Computed values

With PBEsol, we obtain for Au₈In₂Bi (P-1, No. 2) ((100)-plane biaxial strain: -1.6%) a volume of 19.6 Å³ per atom.
With AM05, we obtain for Li₄OBr₂ (I4/mmm, No. 139) ((110)-plane biaxial strain: +2%) a volume of 15.6 Å³ per atom.
With rev-vdW-DF2, we obtain for TiSn₂Pt₂Se₁₀ (C2/m, No. 12) (at 1.5 GPa) a density of states within about 0.4 eV of the Fermi level of 0.275 states/eV per atom.
With r2SCAN, we obtain for PbHg₃TeSe₃ (Cm, No. 8) (remark: doubtful: it includes the strain energy of another functional's geometry) an energy of formation of -0.26 eV per atom.
Calculations on Ti₃Ga (I4/mmm, No. 139) with PBEsol yield a volume of 15.7 Å³ per atom. Measurements on Ti3Ga (P63/mmc) find a volume of 16.54 Å³/atom (diffraction).
With PBEsol, we obtain for Gd₂PdAl₄Si₂ (I4/mmm, No. 139) an energy of formation of -0.69 eV per atom.
With HSE06@PBE, we obtain for CsPbI₃ (Cmcm, No. 63) (in the TlPbI₃ lattice) a calculated smallest direct gap of 2.871 eV.
With r²SCAN+rVV10, we obtain for Ge₃Sc₂Se₃Te₃ (R3m, No. 160) ((0001)-plane biaxial strain: +2.4%) a density of states within about 0.4 eV of the Fermi level of 0.245 states/eV per atom, an energy relative to the unstrained cell of 8.847 meV/atom and a mean in-plane stress, positive in tension of 2.177 GPa.